Simulation summary

Crystal & Space group & System & Functional & Remark & Result & lab value \\
\hline
KTaAs2 & I-42d, No. 122 & - & PET-MAD-S 1.6 (machine-learned potential) & - & mean atomic volume 33.9 Å³ per atom & - \\
TeCl3 & Cm, No. 8 & - & HSE06+D3 & - & d_avg (Cl site to first-shell neighbours) 2.532 Å & - \\
NaRhSe2 & R3m & - & r²SCAN & - & ΔHf -0.83 eV per atom & - \\
KMnSe2 & I-4m2, No. 119 & - & r²SCAN & - & calculated bandgap energy 0.00 eV & - \\
SnSiO4 & P63 & - & TASK & - & hole effective mass (harmonic mean over directions) 3.270 mₑ & - \\
BaZnSn & P63/mmc, No. 194 & - & optB88-vdW & - & mean atomic volume 31.6 Å³ per atom & volume = 31.37 Å³/atom (diffraction) \\
yttrium monocarbide & R-3m, No. 166 & cell parameters taken from YB & LDA & - & density of states within about 0.2 eV of the Fermi energy 0.511 states/eV per atom; average Fermi velocity 4.493 10⁵ m/s & - \\
CaHfN2 & R-3m & - & HSE06 & - & calculated minimum direct band gap 2.359 eV & - \\
CoAuCu & P3m1, No. 156 & (11-20)-plane biaxial strain: +3% & EAM (force field) & - & lowest optical phonon frequency at Γ (imaginary shown as negative) 60.20 cm⁻¹ & - \\
MoCu4 & R-3m, No. 166 & - & r²SCAN & - & density of states within about 0.2 eV of the Fermi energy 0.474 states/eV per atom & - \\
SrCuRuGe2 & I-4m2 & - & AM05 & - & mean atomic volume 18.4 Å³ per atom & - \\
Cu2ZnSnS4 & I-4 & - & SevenNet-l3i5 (machine-learned potential) & without LO-TO splitting & maximum zone-center phonon frequency (no LO-TO splitting) 315 cm⁻¹ & highest zone-centre phonon = 352 cm⁻¹ (single crystal, polarised Raman scattering) \\
TiTa2Nb3 & P4/mmm, No. 123 & uniaxially strained by -1.5% along [110] & PBEsol & without LO-TO splitting & maximum zone-center phonon frequency (no LO-TO splitting) 210 cm⁻¹ & - \\
InSiS3 & P-31m, No. 162 & (0001)-plane biaxial strain: +1% & PET-MAD-S 1.6+D3(BJ) (machine-learned potential) & - & lowest optical phonon frequency at Γ (imaginary shown as negative) 58.72 cm⁻¹ & - \\
WRh4 & I4/mmm & - & r²SCAN & - & ΔHf -0.08 eV per atom & - \\
BaIn2Ga2 & I4/mmm, No. 139 & 6 GPa & PBEsol & - & calculated bandgap energy 0.00 eV & - \\
Ca3AlN & Pm-3m, No. 221 & cell parameters taken from Ca3GaN & PBEsol & - & lowest optical phonon frequency at Γ (imaginary shown as negative) 152.3 cm⁻¹; electron-phonon mass enhancement parameter λ 0.285; electronic MFP λe (T = 300 K) 5.525 nm & - \\
HfTiNbN3 & I4mm, No. 107 & - & PBEsol & doubtful: it relaxed to a cell whose proportions differ from the given one's by over 8% & mean atomic volume 10.5 Å³ per atom & - \\
GaSbO4 & C2/m & - & HSE06 & - & calculated bandgap energy 3.32 eV & - \\
YTiF6 & Fm-3m, No. 225 & - & PBEsol & - & ΔHf -3.69 eV per atom & - \\
Cs2RbAlF6 & Fm-3m & - & PBEsol & - & mean atomic volume 18.2 Å³ per atom & - \\
LuTi2Ga4 & I4/mmm, No. 139 & uniaxially strained by +3.6% along [001] & HSE06 & - & lowest optical phonon frequency at Γ (imaginary shown as negative) 65.07 cm⁻¹ & - \\
MgInAlTe4 & I-4 & - & PBEsol & - & hole effective mass (harmonic mean over directions) 0.308 mₑ; Voigt–Reuss–Hill shear modulus 13.29 GPa; E_Hill 34.03 GPa; elastic tensor component C11 36.85 GPa; elastic tensor component C12 15.20 GPa & - \\
ordered Ga0.4Al0.6N & R3m, No. 160 & - & PET-OMAD-S (machine-learned potential) & - & ΔHf -1.12 eV per atom & - \\